Simulation summary

DFT (PBEsol) gives Ti₂AgCu (P4mm) a bulk modulus of 140 GPa.

GW (G0W0 from PBE) predicts that ordered Mg₀.₅Zn₀.₅O (P4/mmm) has a computed energy band gap of 3.22 eV. In experiments on Mg0.5Zn0.5O (alloy), the band gap is 4.5 eV (film, metastable solid solution).

DFT (PBE) gives a copper dopant on a cobalt site (Cu_Co) in Ta₄Co₂N (Fd3̄m) (1/8 substitution) an a of 11.61 Å, an average nearest-neighbor distance at the 12-coordinate dopant site of 2.762 Å and a relative variation of the volume per atom of 0.270 %.

DFT (PBEsol) gives the (112̄0) face of TiCrCN (R3m) (7.4 Å thick film) (remark: not the ground state) a density of states within about 0.2 eV of the Fermi energy of 0.601 states/eV per atom, a spin polarisation in the vicinity of the Fermi level of 10.22 % and a maximum local spin moment of 1.089 Bohr magnetons.

DFT-LDA gives the (100) face of ordered W₀.₅Mo₀.₅N (Imm2) (4.3 Å thick film) (remark: doubtful: it includes the strain energy of another functional's geometry) a surface energy σ of 2.68 J m-2.

DFT-LDA gives the (110) face of zinc-blende Si₀.₅Ge₀.₅ (slab thickness 15.7 Å, H-passivated) an electron affinity of 3.39 eV.

r2SCAN meta-GGA gives orthorhombic calcium fluoride an average volume per atom of 12.3 Å³ per atom. When CaF2 (Fm-3m) is measured, the volume is 13.59 Å³/atom (diffraction).

DFT (PBE) gives a neutral missing silicon atom (v_Si) in LaMn₂Si₂ (I4/mmm) (25-atom supercell, elemental reference states) a ΔEf of 3.19 eV.

r2SCAN meta-GGA predicts that the (001) face of CsSeO₄ (I4₁/amd) (10.9 Å thick film) has an electron work function of 7.74 eV.

DFT (PBE) gives Co₂NiSi₆ (Immm) an enthalpy of formation of -0.46 eV atom⁻¹.

PBE+D3(BJ) gives TiMoSSe3 (P3m1) a density of states within about 0.4 eV of the Fermi energy of 0.263 states/eV per atom.

MACE-MPA-0 (machine-learned potential) predicts that Sn₂SiHfO₈ (Pmmm) has an arithmetic mean of the Voigt and Reuss shear moduli of 95.83 GPa, an E_VRH of 248.0 GPa and a highest Γ-point phonon frequency of the simulation cell of 837.7 cm⁻¹.